Simulation summary

Q: What does r²SCAN give for L10 titanium aluminide?
A: The c-axis length is 4.076 Å.
As measured, TiAl (tetragonal P4/mmm) has a = 2.831, c = 4.067 Å (phase in multiphase Ta-doped Ti-Al alloy, XRD Rietveld refinement).

Q: What does r²SCAN give for AgAsSe2 (space group R-3m)?
A: The c-axis length is 19.602 Å.
As measured, AgAsSe2 (R-3m) has a = 3.915, c = 20.376 Å (diffraction).

Q: What does HSE give for defect chalcopyrite HgGa2S4 (space group I-4)?
A: The c-axis length is 10.333 Å.
Experiment gives HgGa2S4 (I-4) a = 5.507, c = 10.23 Å (defect chalcopyrite, 298 K).

Q: What does r²SCAN give for Zr2InC MAX phase?
A: The c-axis length is 15.037 Å.
Measurements on Zr2InC (P63/mmc) find c = 14.91 Å (powder, X-ray diffraction).

Q: What does r²SCAN give for Re2Al (space group I4/mmm)?
A: The c-axis length is 9.553 Å.
In experiments on Re2Al (I4/mmm), a = 2.98, c = 9.58 Å (powder).

Task: estimate the r²SCAN result for 1T-vanadium diselenide.
Answer: c-axis length 6.388 Å
Measurements on VSe2 (P-3m1) find a = 3.358, c = 6.101 Å (1T polytype, 300 K, powder X-ray diffraction).

Q: What does r²SCAN give for CsGeI3 (space group R3m)?
A: The c-axis length is 10.842 Å.
Experimentally, it has a = 8.358, c = 10.61 Å (293 K, diffraction).

Q: What does r²SCAN give for Li2EuGeS4 (space group I-42m)?
A: The c-axis length is 7.672 Å.
Experiment gives it a = 6.545, c = 7.696 Å (tetragonal, 173 K).

Task: estimate the r²SCAN result for Ni3Sn-type Sc3In.
Answer: c-axis length 5.217 Å
In the lab, it shows a = 6.421, c = 5.183 Å (D0_19).

Task: estimate the r²SCAN result for nickel phosphorus trisulfide (space group C2/m).
Answer: c-axis length 6.901 Å and lattice parameter β 106.73 degrees
In the lab, it shows a = 5.808, b = 10.095, c = 6.63 Å (powder X-ray diffraction, on the paper's own axes).

Q: What does r²SCAN give for CrB-type yttrium monosilicide?
A: The c-axis length is 3.839 Å.
Experiment gives it a = 4.251, b = 10.526, c = 3.826 Å (on the paper's own axes).

Task: estimate the r²SCAN result for NbPt3 (space group P2_1/m).
Answer: c-axis length 9.340 Å and lattice parameter β 100.68 degrees

Task: estimate the r²SCAN result for 2-MnP4 (space group P-1).
Answer: c-axis length 5.847 Å, α 107.24 degrees, lattice parameter β 115.87 degrees and unit-cell parameter γ 93.72 degrees
As measured, it has a = 5.861, b = 5.104, c = 5.836 Å (diffraction, on the paper's own axes).

Q: What does GGA-PBE give for diyttrium carbide electride (space group R-3m)?
A: The c-axis length is 18.395 Å.
Measurements on it find c = 17.96 Å (CdCl2 type, rhombohedral).